Simulation summary

* LaCo2Ge (R-3m): LDA atomic volume 17 Å3/atom
* AlGa3NAs3 (Cm): GFN1-xTB (tight binding) atomic volume 20 Å3/atom
* MgAlSi4 (P2/m): PBEsol atomic volume 18 Å3/atom
* SrNdCrO4 (I4mm): PBEsol atomic volume 13 Å3/atom
* wurtzite CdSe (P63mc): PET-MAD-S 1.6 (machine-learned potential) atomic volume 29 Å3/atom [expt.: volume 28.05 Å³/atom (diffraction)]
* A15 Nb3Pb: PET-OMat-S (machine-learned potential) atomic volume 20 Å3/atom [expt.: volume 18.30 Å³/atom (diffraction)]
* IrAsI (P3m1): PBE+D3(BJ) atomic volume 22 Å3/atom
* Ca2ZrTiO6 (Fm-3m): PBEsol atomic volume 13 Å3/atom